formula	symmetry	theory	remark	result	experimental value
MgZnSe2	R3m	PET-OMAD-S (machine-learned potential)	-	Hill shear modulus 18.90 GPa; modulus of elasticity (Hill average) 50.63 GPa; elastic constant C11 82.52 GPa; elastic constant C12 39.12 GPa; elastic constant C13 34.52 GPa; elastic constant C33 92.44 GPa	-
YAlIn2N4	Cmmm	PET-OMat-S (machine-learned potential)	-	Hill shear modulus 83.98 GPa; modulus of elasticity (Hill average) 216.5 GPa; highest Γ-point phonon frequency of the simulation cell 581.0 cm⁻¹; excess enthalpy over a mechanical mixture of Cmmm YAl3N4 and Cmmm YIn3N4 38.53 meV per atom; Hill-averaged Poisson ratio 0.289; polycrystalline longitudinal sound velocity 6.451 km s⁻¹	-
Hf7ZrSi8	C2	PET-OMat-S (machine-learned potential)	-	Hill shear modulus 89.21 GPa; modulus of elasticity (Hill average) 222.9 GPa; highest Γ-point phonon frequency of the simulation cell 406.6 cm⁻¹; excess enthalpy over a mechanical mixture of Cmcm ZrSi and Cmcm HfSi -0.919 meV per atom	-
In6AsSb5	P3m1	PET-MAD-S 1.6 (machine-learned potential)	-	Hill shear modulus 21.72 GPa; modulus of elasticity (Hill average) 56.18 GPa; elastic constant C11 78.79 GPa; elastic constant C12 29.93 GPa; elastic constant C13 26.21 GPa; elastic constant C33 85.57 GPa	-
In5As2Sb3	R3m	PET-OMat-S (machine-learned potential)	-	Hill shear modulus 18.75 GPa; modulus of elasticity (Hill average) 48.63 GPa; elastic constant C11 69.03 GPa; elastic constant C12 28.25 GPa; elastic constant C13 21.36 GPa; elastic constant C33 78.63 GPa	-
Mg8LaPr3	P-4m2	PET-OMat-S (machine-learned potential)	-	Hill shear modulus 14.56 GPa; modulus of elasticity (Hill average) 38.46 GPa; highest Γ-point phonon frequency of the simulation cell 301.1 cm⁻¹; excess enthalpy over a mechanical mixture of Fd-3m Mg2Pr and Fd-3m Mg2La 0.465 meV per atom; Hill-averaged Poisson ratio 0.321; polycrystalline longitudinal sound velocity 3.820 km s⁻¹	-
AlIn2GaAs2Sb2	Pmm2	PET-MAD-S 1.6 (machine-learned potential)	-	Hill shear modulus 27.22 GPa; modulus of elasticity (Hill average) 69.60 GPa; highest Γ-point phonon frequency of the simulation cell 324.1 cm⁻¹; excess enthalpy over a mechanical mixture of Pmm2 In3GaAs2Sb2 and Pmm2 Al3GaAs2Sb2 6.737 meV per atom; Hill-averaged Poisson ratio 0.279; Vickers hardness (empirical model) 4.110 GPa	-
TaW2CN2	Cm	SevenNet-l3i5 (machine-learned potential)	-	Hill shear modulus 142.5 GPa; modulus of elasticity (Hill average) 377.9 GPa	-
Sc2InAl2N5	R3m	LDA	-	Hill shear modulus 144.3 GPa; modulus of elasticity (Hill average) 358.4 GPa; elastic constant C11 447.4 GPa; elastic constant C12 140.1 GPa	-
Ga5Sb4Bi	R3m	SevenNet-l3i5 (machine-learned potential)	-	Hill shear modulus 15.93 GPa; modulus of elasticity (Hill average) 39.12 GPa; elastic constant C11 45.70 GPa; elastic constant C12 12.91 GPa; elastic constant C13 11.43 GPa; elastic constant C33 52.89 GPa	-
SiGe7	P-43m	GFN1-xTB (tight binding)	-	Hill shear modulus 34.87 GPa; modulus of elasticity (Hill average) 89.85 GPa; mixing energy relative to Si and Ge in the Fd-3m structure -19.02 meV per atom; Hill-averaged Poisson ratio 0.288; Vickers hardness (empirical model) 5.266 GPa; polycrystalline longitudinal sound velocity 5.027 km s⁻¹	-
In5GaAl4P10	Pm	MACE-MPA-0+D3(BJ) (machine-learned potential)	-	Hill shear modulus 35.90 GPa; modulus of elasticity (Hill average) 94.18 GPa; highest Γ-point phonon frequency of the simulation cell 442.9 cm⁻¹; excess enthalpy over a mechanical mixture of Cm Ga3Al2P5 and Cm In3Al2P5 3.902 meV per atom; Hill-averaged Poisson ratio 0.311; Vickers hardness (empirical model) 5.421 GPa	-
BiSbSeTe2	R3m	PET-OMat-S+D3(BJ) (machine-learned potential)	-	Hill shear modulus 22.25 GPa; modulus of elasticity (Hill average) 57.18 GPa; elastic constant C11 82.70 GPa; elastic constant C12 26.36 GPa; elastic constant C13 33.39 GPa; elastic constant C33 53.49 GPa	-
Mg6Sb3As	R-3m	PET-OMat-S (machine-learned potential)	-	Hill shear modulus 21.45 GPa; modulus of elasticity (Hill average) 54.47 GPa; highest Γ-point phonon frequency of the simulation cell 302.3 cm⁻¹; Hill-averaged Poisson ratio 0.270; polycrystalline longitudinal sound velocity 4.436 km s⁻¹; polycrystalline transverse sound velocity 2.492 km s⁻¹	-
Ta6C2N	P312	MACE-MPA-0 (machine-learned potential)	-	Hill shear modulus 109.6 GPa; modulus of elasticity (Hill average) 291.3 GPa; highest Γ-point phonon frequency of the simulation cell 613.5 cm⁻¹; excess enthalpy over a mechanical mixture of P-31m Ta2N and P-31m Ta2C 9.024 meV per atom	-
TaNbP2	Imm2	PBEsol	-	Hill shear modulus 119.5 GPa; modulus of elasticity (Hill average) 301.5 GPa; Hill-averaged Poisson ratio 0.262	-
germanium (Ge)	-	LDA	-	Hill shear modulus 55.90 GPa; modulus of elasticity (Hill average) 133.8 GPa; elastic constant C11 129.3 GPa; elastic constant C12 45.57 GPa; elastic constant C44 67.81 GPa; Hill-averaged Poisson ratio 0.197	shear modulus = 54.6 GPa, Young's modulus = 131.1 GPa (298 K), C11 = 128.35 GPa (single crystal, 298 K), C12 = 48.3 GPa (single crystal, 300 K), C44 = 66.8 GPa (diamond cubic, single crystal, 298 K, n-type, 45 ohm cm), Poisson's ratio = 0.278 (close to -s12/s11, cube-axis value)
W2MoS4Se2	Cm	PET-OMat-S+D3(BJ) (machine-learned potential)	-	Hill shear modulus 37.45 GPa; modulus of elasticity (Hill average) 91.98 GPa; Hill-averaged Poisson ratio 0.228	-
PdNiAu2	P4/mmm	EAM (force field)	-	Hill shear modulus 39.37 GPa; modulus of elasticity (Hill average) 109.3 GPa; elastic constant C11 225.0 GPa; elastic constant C12 119.8 GPa; elastic constant C13 149.2 GPa; elastic constant C33 175.2 GPa	-
YTh	P4/mmm	PBEsol	doubtful	Hill shear modulus 32.88 GPa; mixing energy relative to Th and Y in the Fm-3m structure 37.68 meV per atom; Hill-averaged Poisson ratio 0.237; polycrystalline longitudinal sound velocity 3.307 km s⁻¹; polycrystalline transverse sound velocity 1.942 km s⁻¹; Debye temperature from elastic wave velocities 205.0 K	-
Al2Ga2Sb3Bi	Pmm2	PET-MAD-S 1.6 (machine-learned potential)	-	Hill shear modulus 26.60 GPa; modulus of elasticity (Hill average) 67.38 GPa; highest Γ-point phonon frequency of the simulation cell 317.9 cm⁻¹; excess enthalpy over a mechanical mixture of Pmm2 Ga4Sb3Bi and Pmm2 Al4Sb3Bi 5.591 meV per atom; Hill-averaged Poisson ratio 0.267; polycrystalline longitudinal sound velocity 3.963 km s⁻¹	-
ScNbSi2	Pmc21	PET-OMAD-S (machine-learned potential)	-	Hill shear modulus 87.73 GPa; modulus of elasticity (Hill average) 217.1 GPa	-
Sc4Al3Ru	Im-3m	PBEsol	-	Hill shear modulus 59.00 GPa; modulus of elasticity (Hill average) 148.0 GPa; highest Γ-point phonon frequency of the simulation cell 378.8 cm⁻¹; excess enthalpy over a mechanical mixture of Pm-3m ScRu and Pm-3m ScAl -26.93 meV per atom; Hill-averaged Poisson ratio 0.254; polycrystalline longitudinal sound velocity 6.549 km s⁻¹	-
La4SeSO12	C2	MACE-MPA-0+D3(BJ) (machine-learned potential)	-	Hill shear modulus 40.43 GPa; modulus of elasticity (Hill average) 108.5 GPa; highest Γ-point phonon frequency of the simulation cell 1065 cm⁻¹; excess enthalpy over a mechanical mixture of C2/c La2SO6 and C2/c La2SeO6 3.061 meV per atom; Hill-averaged Poisson ratio 0.342; polycrystalline longitudinal sound velocity 5.451 km s⁻¹	-